Simulation summary

compound, symmetry, system, theory, theoretical band gap [eV], experiment
tetragonal strontium hafnium selenide (Sr2HfSe4), I4/mmm, on the lattice of Ba2HfSe4, DFT-HSE06, 1.11, -
BaGeAs2O8, C2/m, +0.8% biaxial strain in the (001) plane, vdW-DF, 2.98, -
tetragonal As1 Fe1 O6 Sr2, I4/m, spins ferromagnetic, PBEsol+SOC, 0.25, -
trigonal intermetallic Ba2Li6In, P-3m1, -3% uniaxial strain along [0001], HISS, 0.00, -
orthorhombic intermetallic TiNbCo2Cu, Pmc2_1, -, HISS, 0.00, -
trigonal calcium tin telluride (CaSn2Te3), P-3m1, +1% biaxial strain in the (0001) plane, DFT-r2SCAN, 0.81, -
tetragonal intermetallic VRh2, I4/mmm, on the lattice of CrRh2, DFT-HSE06, 0.00, -
monoclinic aluminum gallium oxide (AlGaO3), C2/c, -, DD-r2SCANH, 6.34, "AlGaO3 (alloy, R-3c): band gap 6.45 eV (film, XPS energy-loss onset)"